Task: estimate the TPSS result for the (111) face of antifluorite K₂S (film 17.0 angstroms in thickness).
Answer: VBM depth below vacuum 3.17 eV

Task: estimate the LDA result for the (100) face of Ni₂GeSi in P2₁ (film 13.6 angstroms in thickness).
Answer: mean distance to the closest neighbouring atom 2.313 angstrom, distance between the top and bottom atomic planes of the slab 12.50 angstrom and minimum nearest-neighbour distance 2.219 angstrom

Q: What does PBE give for VHfTaSe₆ in R3?
A: The average DOS within approximately ±0.2 eV of the Fermi level is 0.433 states/eV per atom, the degree of spin polarisation around EF is 49.71 % and the maximum site-projected spin moment is 1.925 μ_B.

Task: estimate the r2SCAN result for Li₂CO₃ in C2/m.
Answer: average volume per atom 8.9 Å³/atom
Experiment gives Li2CO3 (C2/c) a volume of 9.73 Å³/atom (diffraction).

Q: What does PBEsol give for RuCoAl2 in R-3m?
A: The E_f is -0.63 eV atom⁻¹.

Q: What does PBE give for Co_Pt in pyrite-type PtAs₂ (site fraction 1/8) (remark: doubtful)?
A: The substitution energy E_sub is 0.91 eV.

Q: What does SCAN give for the (001) face of β-CsCl (film 6.9 angstroms in thickness)?
A: The conduction band minimum below the vacuum level is 0.67 eV.

Q: What does PBE give for neutral v_Hf (6-fold site) in a sheet of Hf₃S₅Te (supercell size: 27 atoms)?
A: The thickness excluding van der Waals radii is 3.525 angstrom and the avg. 1NN radial relaxation around the defect (+ outward, − inward) is 0.318 angstrom.

Task: estimate the PBEsol result for the (010) face of Ti₂HfCN₂ in Immm (film 6.6 angstroms in thickness).
Answer: average DOS within approximately ±0.2 eV of the Fermi level 0.282 states/eV per atom

Task: estimate the PBE result for the (112̄0) face of ZnSiN₂ in P3m1 (film 9.1 angstroms in thickness) (remark: doubtful: it includes the strain energy of another functional's geometry).
Answer: surface formation energy 0.87 J m-2

Q: What does PBEsol give for the (110) surface of Co2CdSi in P4/mmm (3.9 Å film) (remark: doubtful: it includes the strain energy of another functional's geometry)?
A: The surface formation energy is 2.00 J m-2.

Q: What does AM05 give for the (100) face of CoCu in C2/m (film 16.2 angstroms in thickness)?
A: The net magnetic moment μ is 0.77 Bohr magnetons per atom.

Q: What does PBEsol give for the (100) surface of Co2NiSi6 in Immm (3.8 Å film)?
A: The mean distance to the closest neighbouring atom is 2.280 angstrom, the distance between the top and bottom atomic planes of the slab is 2.107 angstrom and the minimum nearest-neighbour distance is 2.270 angstrom.

Task: estimate the LDA result for the (101̄1) face of Hf₃Sb₂S₃ in P6̄2m (film 10.0 angstroms in thickness) (remark: doubtful: it includes the strain energy of another functional's geometry).
Answer: surface formation energy 0.71 J m-2

Q: What does LDA give for LiPt in P6̄m2 (remark: doubtful)?
A: The average DOS within approximately ±0.2 eV of the Fermi level is 0.284 states/eV per atom.

Task: estimate the AM05 result for the (100) face of NbAs₂ in C2/m (film 16.3 angstroms in thickness) (remark: doubtful: it includes the strain energy of another functional's geometry).
Answer: surface formation energy 1.64 J m-2

Q: What does WC give for Cu3Zn in R-3m?
A: The average DOS within approximately ±0.2 eV of the Fermi level is 0.277 states/eV per atom and the Fermi-surface average of vF is 10.35 10⁵ m/s.

Task: estimate the PBEsol result for Sn_As in ZnSiAsBi in R3m (site fraction 1/7).
Answer: substitution energy E_sub 1.30 eV

Q: What does rev-vdW-DF2 give for Re₇B₃ in P6₃mc?
A: The average DOS within approximately ±0.4 eV of the Fermi level is 0.517 states/eV per atom.

Q: What does PBEsol give for the (110) surface of CsNaAu2 in P4/mmm (8.3 Å film) (remark: doubtful: it includes the strain energy of another functional's geometry)?
A: The surface formation energy is 0.34 J m-2.

Q: What does PBEsol give for a neutral O vacancy (4-fold site) in InScO3 in P63/mmc (30-atom cell, from the pure elements)?
A: The formation energy E_f is 4.69 eV.

Task: estimate the LDA+U result for Ta2NbVO10 in Pm (remark: doubtful: the cell and its end members may not have kept one structure).
Answer: formation energy referenced to the Pmc21 phases of TaNbO₅ and TaVO₅ -7.229 meV atom⁻¹

Task: estimate the PBE+D3(BJ) result for VS₂ in P3̄m1.
Answer: unit-cell edge length a 3.140 angstrom, c lattice constant 5.607 angstrom, volumetric mass density 3.991 g/cm3, mean distance to the closest neighbouring atom 2.332 angstrom and mean interlayer distance 5.607 angstrom
Experiment gives VS2 (P-3m1) a = 3.23 Å.

Task: estimate the PET-OMat-S+D3(BJ) (machine-learned potential) result for a freestanding sheet of CdHgCl₄ in C2/m (1-layer).
Answer: cleaving energy 0.19 J m-2